Calculated properties

With DFT-PBEsol, we obtain for monoclinic lead cadmium tin selenide (Pb6CdSnSe8) (space group P2/m) (-1.5% uniaxial strain along [100]) a calculated band gap of 0.00 eV.
Calculations on monoclinic thiocarbamide (CH4N2S) (space group P21/c) (at 4 GPa) with r²SCAN+D4 yield a volume of 9.7 Å³ per atom. In the lab, CH4N2S (P21/c) at ambient pressure shows a volume of 11.88 Å³/atom (diffraction).
With hybrid DFT (HSE06), we obtain for MnP-type molybdenum monoarsenide a calculated band gap of 0.00 eV.
Calculations on orthorhombic intermetallic Nb6AgHg3 (space group Amm2) with r²SCAN+SOC yield a formation energy from the elements of 0.05 eV per atom.
Calculations on orthorhombic intermetallic FeRuZn6 (space group Cmcm) (+0.75% shear strain between [010] and [001]) with DFT (r2SCAN) yield an average nearest-neighbor distance ⟨d_NN⟩ of 2.605 Å, a distance from zinc to the closest atom in its first coordination shell of 2.575 Å and a longest Zn–neighbour distance in the first coordination sphere of 2.774 Å.
Calculations on orthorhombic C12H8O4S4 (space group C2221) (+1.2% biaxial strain in the (001) plane) with rVV10 yield a volume of 11.0 Å³ per atom. Experiment gives unstrained C12H8O4S4 (C2221) a volume of 11.22 Å³/atom (293 K, diffraction).
With SCAN, we obtain for tetragonal B5PBi2Sb2 (space group I-4m2) a calculated band gap of 0.00 eV.
Calculations on orthorhombic intermetallic HfZr2Pt4Bi4 (space group Aem2) with MACE-MPA-0+D3(BJ) (machine-learned potential) yield a transverse elastic wave velocity in the polycrystal of 1.766 km s⁻¹ and a θ_D from elastic constants of 203.7 K.
Calculations on orthorhombic rubidium silver hafnium selenide (Rb2Ag2HfSe4) (space group C222) with TPSSh yield a calculated band gap of 2.34 eV.
With DFT (r2SCAN), we obtain for CaNb2Se6 (space group C2/m) an electron effective mass of 1.27 m_e.
Calculations on tetragonal Zr4NO (space group I41md) (-3% uniaxial strain along [001], other dimensions held) with SCAN+rVV10 (remark: doubtful: the average over energy may be far from the value at the Fermi level itself, and can even change the other way) yield a mean density of states in a window of roughly ±0.4 eV centred on E_F of 0.460 states/eV per atom.
Calculations on tetragonal intermetallic Nb3Co (space group P4/mmm) with DFT-PBEsol yield a volume of 15.6 Å³ per atom.
With SCAN0, we obtain for CsRbK2Ca4Bi4 (space group I4mm) a calculated minimum direct band gap of 2.304 eV.
Calculations on cubic beryllium mercury selenide (Be3HgSe4) (space group P-43m) with PBE0 yield a Poisson's ratio (Voigt–Reuss–Hill average) of 0.284, a v_L (polycrystal) of 4.616 km s⁻¹, a transverse elastic wave velocity in the polycrystal of 2.536 km s⁻¹ and a θ_D from elastic constants of 310.8 K.
With DFT-PBEsol, we obtain for tetragonal iridium lithium magnesium germanide (Ir8Li3MgGe4) (space group I4/mmm) a lowest zone-centre optic mode frequency (negative when imaginary) of 77.64 cm-1.
With GLLB-SC, we obtain for orthorhombic ordered GeSe0.5Te0.5 (space group Pmn21) (+2.4% biaxial strain in the (010) plane) a directional harmonic mean hole mass ⟨1/m_h*⟩⁻¹ of 0.383 m_e.
Calculations on MgVO3 (space group Cmcm) (+0.8% biaxial strain in the (100) plane) with mBJ yield a largest local magnetic moment (spin contribution) of 0.922 Bohr magnetons.
With HSE12s, we obtain for trigonal W3Cr3C2N4 (space group P3m1) (on the lattice of Nb3Cr3C2N4) a calculated band gap of 0.00 eV.
With DFT (r2SCAN), we obtain for CoAl2SO8 (space group Cmmm) (-1.6% biaxial strain in the (001) plane) a volume of 8.2 Å³ per atom.
Calculations on cubic intermetallic Pt2MnGa (space group Fm-3m) with SevenNet-0 (machine-learned potential) yield a volume of 15.1 Å³ per atom.
Calculations on tetragonal intermetallic Ca3Ag2Al (space group P4/mmm) with PET-OMat-S (machine-learned potential) (remark: without LO-TO splitting) yield a maximum zone-center phonon frequency (no LO-TO splitting) of 210 cm-1.
With HSEsol, we obtain for tetragonal intermetallic Ta5Fe4Cu (space group P4/mmm) a mean density of states in a window of roughly ±0.2 eV centred on E_F of 0.452 states/eV per atom, a spin polarisation in the vicinity of the Fermi level of 41.13 % and a largest local magnetic moment (spin contribution) of 2.017 Bohr magnetons.
With HSEsol, we obtain for Hg2CaGe (space group Fm-3m) a volume of 22.4 Å³ per atom.
With rVV10, we obtain for monoclinic C18H14N2O2Se2 (space group P21/c) (remark: without LO-TO splitting) a maximum zone-center phonon frequency (no LO-TO splitting) of 3112 cm-1.